{"formula": "chalcopyrite MgGeAs2", "case": "(100) plane strained biaxially by -1.2%", "xc": "LDA", "calculated smallest direct gap [eV]": 0.659}
{"formula": "InGaAs2", "sg": "P3m1", "case": "+1.6% biaxial strain in the (10-10) plane", "xc": "GFN1-xTB (tight binding)", "energy relative to the unstrained cell [meV/atom]": 4.055, "mean in-plane stress, positive in tension [GPa]": 1.609}
{"formula": "Al2B5N4P3", "sg": "Imm2", "xc": "PET-OMAD-S (machine-learned potential)", "shear modulus (Hill average) [GPa]": 107.0, "Young's modulus (Hill average) [GPa]": 271.2, "Poisson's ratio (Hill average)": 0.267, "Vickers hardness (empirical estimate) [GPa]": 16.16, "longitudinal speed of sound in a polycrystal [km/s]": 10.27, "transverse speed of sound in a polycrystal [km/s]": 5.792}
{"formula": "ordered Sn0.5Ge0.5S0.5Se1.5", "sg": "P2_1/m", "xc": "r²SCAN+D3(BJ)", "formation energy [eV per atom]": -0.33}
{"formula": "SnCd2HgS4", "sg": "I-42m", "xc": "r²SCAN+D3(BJ)", "onset of strong absorption (10 per μm) [eV]": 1.701, "reflectance at 589 nm [%]": 17.72, "refractive index at 589 nm": 1.961, "extinction coefficient at 589 nm": 0.875, "refractive index at 193 nm": 1.928, "extinction coefficient at 193 nm": 1.721}
{"formula": "MgZnSeTe", "sg": "Pmm2", "xc": "PBEsol", "formation energy [eV per atom]": -0.74}
{"formula": "Fe5Cu2Ni", "sg": "R-3m", "xc": "PBEsol", "net magnetic moment [μB per atom]": 1.69}
{"formula": "Mg2Cd2ZnS5", "sg": "Imm2", "xc": "WC", "calculated smallest direct gap [eV]": 2.008}
{"formula": "ScBiFe2O6", "sg": "R3", "case": "ferromagnetic order", "xc": "rVV10+U", "largest spin moment on one atom [μB]": 4.286}
{"formula": "Pt6GaGe", "sg": "I-42m", "case": "(001) plane strained biaxially by -0.8%", "xc": "r2SCAN", "lattice constant a [Å]": 5.471, "lattice constant c [Å]": 8.036, "density [g/cm³]": 18.13, "mean distance to the nearest neighbour [Å]": 2.560, "shortest distance from Ge to its first shell of neighbours [Å]": 2.492, "longest distance from Ge to its first shell of neighbours [Å]": 3.113}
{"formula": "Zn3S2Se", "sg": "P6_3mc", "case": "4 GPa", "xc": "PBEsol", "calculated smallest direct gap [eV]": 1.746}
{"formula": "La2Pt3Zn3", "sg": "Amm2", "xc": "PBEsol", "formation energy [eV per atom]": -0.64}
{"formula": "PbBe3S3Se", "sg": "Pmm2", "xc": "mBEEF", "hole mass (harmonic mean over directions) [m_e]": 0.533}
{"formula": "Hf2IrRhPd2Ga2", "sg": "P-4m2", "xc": "r2SCAN", "reflectance at 589 nm [%]": 36.38, "refractive index at 589 nm": 2.831, "extinction coefficient at 589 nm": 1.767, "refractive index at 193 nm": 1.723, "extinction coefficient at 193 nm": 2.468}
{"formula": "AuPd3", "sg": "Cmmm", "case": "6 GPa", "xc": "optB88-vdW", "volume [Å³ per atom]": 15.5}
{"formula": "Gd2Cu2In", "sg": "P4/mbm", "experimental value": "ordered moment 7 μB (for Gd, 2 K, saturation magnetisation per Gd)", "xc": "r2SCAN", "elastic constant C33 [GPa]": 97.48, "elastic constant C44 [GPa]": 50.20, "largest spin moment on one atom [μB]": 7.250, "Poisson's ratio (Hill average)": 0.291, "longitudinal speed of sound in a polycrystal [km/s]": 3.793, "transverse speed of sound in a polycrystal [km/s]": 2.060}
{"formula": "Se2S", "sg": "P21", "xc": "r²SCAN+D3(BJ)", "hole mass (harmonic mean over directions) [m_e]": 0.959}
{"formula": "ordered Mg0.25Cd0.5Hg0.25Te", "sg": "P3m1", "xc": "PBEsol", "mean electron effective mass [electron masses]": 0.04}
{"formula": "Nb2Co2In", "sg": "P4/mbm", "xc": "PBEsol", "volume [Å³ per atom]": 14.9}
{"formula": "Mn2Pd4InP", "sg": "R-3m", "xc": "HSE06", "net magnetic moment [μB per atom]": 1.16}
{"formula": "BaMgAu", "sg": "P-62m", "case": "+3% axial strain along [11-20] at fixed cross-section", "xc": "PBEsol", "remark": "doubtful: the cells may differ in a second way, such as a distortion that only some of them made, so their differences needn't come from the stated change", "density of states within about 0.2 eV of the Fermi level [states/eV per atom]": 0.765}
{"formula": "Ru2CuAl3", "sg": "P4/mmm", "xc": "r2SCAN", "density of states within about 0.2 eV of the Fermi level [states/eV per atom]": 0.302, "shear modulus (Hill average) [GPa]": 111.4, "Young's modulus (Hill average) [GPa]": 278.2, "elastic constant C11 [GPa]": 322.8, "elastic constant C12 [GPa]": 123.0, "elastic constant C13 [GPa]": 110.3}
{"formula": "ordered Sn0.5Ge0.5C2", "sg": "P-3m1", "xc": "PBEsol", "formation energy [eV per atom]": 0.62}
{"formula": "Co5Al6", "sg": "Immm", "xc": "r2SCAN", "lattice constant a [Å]": 4.002, "lattice constant b [Å]": 5.564, "lattice constant c [Å]": 11.98, "density [g/cm³]": 5.682, "mean distance to the nearest neighbour [Å]": 2.425}